First-principles data

## FeTbO₃ [#161]
r2SCAN+U results
remark: 4f moments left out
site magnetic moment (max.): 3.91 μB
magnetization: 0.00 T
energy gain of the FM state over the most stable alternative spin configuration: -215 meV per magnetic atom
measured: FeTbO3 (Pnma): ordered moment = 8.6 μB (for Tb, 1.5 K), saturation magnetisation = 0.0137 T (orthoferrite, weak net moment)

## VO [Pm-3m]
r2SCAN results
site magnetic moment (max.): 0.63 μB
magnetization: 0.05 T
unsigned degree of spin polarisation at E_F: 15 %
energy gain of the FM state over the most stable alternative spin configuration: -8 meV per magnetic atom

## L10 NiFe [#123]
r2SCAN results
site magnetic moment (max.): 2.95 μB
magnetization: 1.84 T
unsigned degree of spin polarisation at E_F: 55 %
energy gain of the FM state over the most stable alternative spin configuration: 136 meV per magnetic atom
measured: NiFe (alloy, Fm-3m): ordered moment = 2.6 μB (for Fe, neutron diffuse scattering); NiFe (fcc, Fm-3m): saturation magnetisation = 1.6 T

## PbBiFeTiO6 [R3]
r2SCAN+U results
site magnetic moment (max.): 3.92 μB
magnetization: 0.00 T
energy gain of the FM state over the most stable alternative spin configuration: -11 meV per magnetic atom

## La6TiRu2N9 [Immm]
r2SCAN results
site magnetic moment (max.): 0.86 μB
magnetization: 0.00 T
unsigned degree of spin polarisation at E_F: 0.00 %
energy gain of the FM state over the most stable alternative spin configuration: -63 meV per magnetic atom

## W2HCl5 [Cm]
r2SCAN+U+rVV10 results
site magnetic moment (max.): 1.08 μB
magnetization: 0.00 T

## Ti₂GdLaO₇ [#4]
r2SCAN+U results
remark: the magnetic order is undecided
site magnetic moment (max.): 6.86 μB
magnetization: 0.30 T
energy gain of the FM state over the most stable alternative spin configuration: 0.0 meV per magnetic atom

## Re₂AlO₆ [#136]
r2SCAN results
site magnetic moment (max.): 0.53 μB
magnetization: 0.00 T
unsigned degree of spin polarisation at E_F: 0.00 %
energy gain of the FM state over the most stable alternative spin configuration: -16 meV per magnetic atom

## MoAc₂SrO₆ [#14]
r2SCAN+U results
site magnetic moment (max.): 1.12 μB
magnetization: 0.00 T
energy gain of the FM state over the most stable alternative spin configuration: -2 meV per magnetic atom

## Ru2O3F [Amm2]
SCAN results
site magnetic moment (max.): 0.59 μB
magnetization: 0.06 T
unsigned degree of spin polarisation at E_F: 42 %

## half-Heusler SnIrMn
r2SCAN results
site magnetic moment (max.): 3.90 μB
magnetization: 0.00 T
unsigned degree of spin polarisation at E_F: 0.00 %
energy gain of the FM state over the most stable alternative spin configuration: -175 meV per magnetic atom

## Fe₂SrO₄ [#36]
r2SCAN results
site magnetic moment (max.): 3.48 μB
magnetization: 0.00 T
energy gain of the FM state over the most stable alternative spin configuration: -446 meV per magnetic atom